Computed values

Cu2FeSnS4 [Fmm2], +3% biaxial strain in the (100) plane | LDA | lattice parameter a: 7.293 Å | lattice constant b: 7.764 Å | unit-cell edge length c: 10.71 Å | D_calc: 4.710 g/cc | average nearest-neighbor distance: 2.264 Å | minimum distance from Cu to its nearest neighbors: 2.264 Å; vs lab value: unstrained Cu2FeSnS4 (stannite, I-42m): density 4.4 g/cm³ (mineral specific gravity)
zinc difluoride [P3_121, trigonal] | PBEsol (remark: doubtful) | lattice parameter a: 5.007 Å | unit-cell edge length c: 6.022 Å
ε-iron monosilicide, -0.5% biaxial strain in the (111) plane | PBE | lattice parameter a: 4.434 Å | D_calc: 6.397 g/cc | average nearest-neighbor distance: 2.268 Å | minimum distance from Si to its nearest neighbors: 2.265 Å | longest Si bond length in the first coordination shell: 2.761 Å | perpendicular strain ε_⊥ along the (111) normal: 0.276 %; vs lab value: unstrained FeSi (P213): a = 4.495 Å, density 6.1 g/cm³ (300 K)
Dy7Eu4Ni4In9 [Cmmm] | PBE+U | lattice parameter a: 14.92 Å | lattice constant b: 22.13 Å | unit-cell edge length c: 3.627 Å
CoPdPt2Si4 [Pm, monoclinic], -2% biaxial strain in the (100) plane | PBE | lattice parameter a: 5.554 Å | lattice constant b: 3.437 Å | unit-cell edge length c: 5.875 Å | D_calc: 9.888 g/cc | average nearest-neighbor distance: 2.356 Å | minimum distance from Pt to its nearest neighbors: 2.407 Å
ZrO2 [Pca21] | PBEsol | lattice parameter a: 5.257 Å | lattice constant b: 5.051 Å | unit-cell edge length c: 5.071 Å | D_calc: 6.078 g/cc | average nearest-neighbor distance: 2.066 Å; vs lab value: a = 5.26, b = 5.068, c = 5.077 Å (diffraction, on the paper's own axes); ZrO2 (phase not stated): density 5.8 g/cm³ (ceramic, 298 K)
Bi2ScIn3Sb2Te12, sheet | PBE | lattice parameter a: 8.657 Å | lattice constant b: 14.97 Å | average nearest-neighbor distance: 2.963 Å | thickness between the outermost atoms: 7.316 Å | minimum distance from In to its nearest neighbors: 2.909 Å | longest In bond length in the first coordination shell: 3.280 Å
O4SnTi [Pnc2, orthorhombic], -2.4% uniaxial strain along [010] | PBE | lattice parameter a: 5.144 Å | lattice constant b: 4.587 Å | unit-cell edge length c: 5.813 Å | D_calc: 5.583 g/cc | average nearest-neighbor distance: 1.925 Å | minimum distance from O to its nearest neighbors: 1.851 Å
Cs2AgBiIBr5 [I4mm], at 2 GPa | PBEsol | lattice parameter a: 7.765 Å | unit-cell edge length c: 11.28 Å | D_calc: 5.417 g/cc | average nearest-neighbor distance: 2.948 Å | minimum distance from Br to its nearest neighbors: 2.658 Å | longest Br bond length in the first coordination shell: 2.822 Å
CoCu2Ti [P4mm, tetragonal], +1.5% biaxial strain in the (001) plane | PBEsol | lattice parameter a: 3.083 Å | unit-cell edge length c: 5.187 Å | D_calc: 7.875 g/cc | average nearest-neighbor distance: 2.469 Å | minimum distance from Cu to its nearest neighbors: 2.472 Å | longest Cu bond length in the first coordination shell: 3.083 Å
ilmenite-type LiTaO3 [R-3] | PBEsol | lattice parameter a: 5.209 Å | unit-cell edge length c: 14.21 Å | D_calc: 7.037 g/cc | average nearest-neighbor distance: 1.960 Å; vs lab value: LiTaO3 (R3c): density 7450 kg/m³, or 7.45 g/cm³ (single crystal, trigonal 3m)
A-type lanthanum(III) oxide, +1% uniaxial strain along [1-100] | PBE | lattice parameter a: 3.963 Å | unit-cell edge length c: 6.178 Å | D_calc: 6.492 g/cc | average nearest-neighbor distance: 2.443 Å | minimum distance from O to its nearest neighbors: 2.373 Å | longest O bond length in the first coordination shell: 2.790 Å; vs lab value: unstrained La2O3 (P-3m1): density 6500 kg/m³; unstrained La2O3 (hexagonal, P-3m1): a = 3.937, c = 6.13 Å
Ge2Si3O10 [C2] | PBE | lattice parameter a: 10.57 Å | lattice constant b: 10.27 Å | unit-cell edge length c: 7.926 Å | D_calc: 1.967 g/cc | average nearest-neighbor distance: 1.657 Å | interaxial angle β in the conventional cell: 130.1 degrees
N2VW [R-3m, rhombohedral], at 5 GPa | PBE (remark: doubtful) | lattice parameter a: 2.841 Å | unit-cell edge length c: 16.15 Å | D_calc: 11.60 g/cc | average nearest-neighbor distance: 2.099 Å | minimum distance from N to its nearest neighbors: 2.075 Å | longest N bond length in the first coordination shell: 2.170 Å
CGeSnTi [Pmm2, orthorhombic], +1% biaxial strain in the (001) plane | PBE | lattice parameter a: 3.493 Å | lattice constant b: 3.523 Å | unit-cell edge length c: 6.470 Å | D_calc: 5.240 g/cc | average nearest-neighbor distance: 2.228 Å | minimum distance from C to its nearest neighbors: 2.027 Å
Al2FeLa3O9 [P4/mmm, tetragonal], +1% biaxial strain in the (110) plane | PBEsol | lattice parameter a: 3.780 Å | unit-cell edge length c: 11.50 Å | D_calc: 6.777 g/cc | average nearest-neighbor distance: 2.045 Å | minimum distance from Al to its nearest neighbors: 1.890 Å | longest Al bond length in the first coordination shell: 1.905 Å
sodium indate [R-3m, rhombohedral] | PBE | lattice parameter a: 3.280 Å | unit-cell edge length c: 16.62 Å | D_calc: 5.463 g/cc | average nearest-neighbor distance: 2.291 Å | minimum distance from Na to its nearest neighbors: 2.473 Å | longest Na bond length in the first coordination shell: 2.473 Å; vs lab value: a = 3.235 Å (rhombohedral delafossite, hexagonal setting)
δ′-niobium mononitride, +3% biaxial strain in the (0001) plane | r2SCAN | lattice parameter a: 3.058 Å | unit-cell edge length c: 5.501 Å | D_calc: 7.969 g/cc | average nearest-neighbor distance: 2.238 Å | minimum distance from N to its nearest neighbors: 2.238 Å | longest N bond length in the first coordination shell: 2.238 Å; vs lab value: unstrained NbN (phase not stated): density 8.4 g/cm³ (298 K); unstrained NbN (δ', anti-NiAs type, P63/mmc): a = 2.968, c = 5.535 Å (nominal formula, NbNx)
CGe11 [P3m1, trigonal] | r2SCAN | lattice parameter a: 3.908 Å | unit-cell edge length c: 19.14 Å | D_calc: 5.320 g/cc | average nearest-neighbor distance: 2.338 Å | minimum distance from C to its nearest neighbors: 1.988 Å | longest C bond length in the first coordination shell: 1.988 Å
hexagonal trisodium antimonide, at 2 GPa | r2SCAN | lattice parameter a: 5.188 Å | unit-cell edge length c: 9.194 Å | D_calc: 2.955 g/cc | average nearest-neighbor distance: 3.022 Å | minimum distance from Na to its nearest neighbors: 2.995 Å | longest Na bond length in the first coordination shell: 3.372 Å; vs lab value: Na3Sb (Na3As type, P63/mmc) at ambient pressure: a = 5.355, c = 9.496 Å, density 2.67 g/cm³
Hf2O8SiSn [P-1, triclinic], -1% biaxial strain in the (010) plane | PBEsol | lattice parameter a: 4.644 Å | lattice constant b: 5.538 Å | unit-cell edge length c: 5.486 Å | D_calc: 7.986 g/cc | average nearest-neighbor distance: 1.899 Å | minimum distance from O to its nearest neighbors: 1.796 Å
Co2Ga9RuTm2 [Cmcm, orthorhombic] | PBE | lattice parameter a: 12.63 Å | lattice constant b: 7.508 Å | unit-cell edge length c: 9.461 Å
La3O6Y [P3m1, trigonal], +1% biaxial strain in the (0001) plane | PBE | lattice parameter a: 3.920 Å | unit-cell edge length c: 12.09 Å | D_calc: 6.207 g/cc | average nearest-neighbor distance: 2.393 Å | minimum distance from La to its nearest neighbors: 2.345 Å | longest La bond length in the first coordination shell: 2.689 Å
MoW6 [Fmmm, orthorhombic], +2% biaxial strain in the (010) plane | PBEsol | lattice parameter a: 3.213 Å | lattice constant b: 4.384 Å | unit-cell edge length c: 31.86 Å | D_calc: 17.75 g/cc | average nearest-neighbor distance: 2.718 Å | minimum distance from W to its nearest neighbors: 2.718 Å
AgAsMnO4 [P-1, triclinic] | PBE+U | lattice parameter a: 6.119 Å | lattice constant b: 6.878 Å | unit-cell edge length c: 10.11 Å
BiP6 [C2/m, monoclinic], +0.5% uniaxial strain along [001] | PBEsol | lattice parameter a: 10.72 Å | lattice constant b: 3.479 Å | unit-cell edge length c: 8.519 Å | D_calc: 5.079 g/cc | average nearest-neighbor distance: 2.359 Å | minimum distance from P to its nearest neighbors: 2.239 Å
stannite copper cadmium tin selenide | r2SCAN | lattice parameter a: 5.856 Å | unit-cell edge length c: 11.47 Å | D_calc: 5.691 g/cc | average nearest-neighbor distance: 2.473 Å | minimum distance from Se to its nearest neighbors: 2.422 Å | longest Se bond length in the first coordination shell: 2.664 Å; vs lab value: a = 5.814, c = 11.47 Å (stannite, 300 K), density 5.77 g/cm³ (tetragonal)
orthorhombic perovskite barium titanium oxide | r2SCAN | lattice parameter a: 3.963 Å | lattice constant b: 5.716 Å | unit-cell edge length c: 5.748 Å | D_calc: 5.947 g/cc | average nearest-neighbor distance: 2.064 Å | min. NN distance for Ti: 1.852 Å; vs lab value: a = 3.983, b = 5.675, c = 5.695 Å (diffraction, on the paper's own axes); BaTiO3 (phase not stated): density 6.02 g/cm³ (with 0.45 wt% Fe2O3)
WSSe [P-3m1], +2% uniaxial strain along [11-20] | PBE+D3(BJ) | lattice parameter a: 3.223 Å | unit-cell edge length c: 12.43 Å | D_calc: 8.655 g/cc | average nearest-neighbor distance: 2.447 Å | minimum distance from W to its nearest neighbors: 2.408 Å | longest W bond length in the first coordination shell: 2.541 Å
ordered Sc0.75In0.25N [C2/m, monoclinic], C2/m order with 46% unlike pairs | r2SCAN | lattice parameter a: 11.16 Å | lattice constant b: 6.423 Å | unit-cell edge length c: 5.581 Å | D_calc: 5.383 g/cc | average nearest-neighbor distance: 2.251 Å | interaxial angle β in the conventional cell: 109.5 degrees
AuInSSe [R3m, rhombohedral] | PBE | lattice parameter a: 3.950 Å | unit-cell edge length c: 19.03 Å | D_calc: 8.193 g/cc | average nearest-neighbor distance: 2.749 Å
O8Ru2TiW [P2/m, monoclinic], +1.5% uniaxial strain along [001] | r2SCAN | lattice parameter a: 4.699 Å | lattice constant b: 2.857 Å | unit-cell edge length c: 9.630 Å | D_calc: 7.217 g/cc | average nearest-neighbor distance: 1.945 Å | minimum distance from Ti to its nearest neighbors: 1.928 Å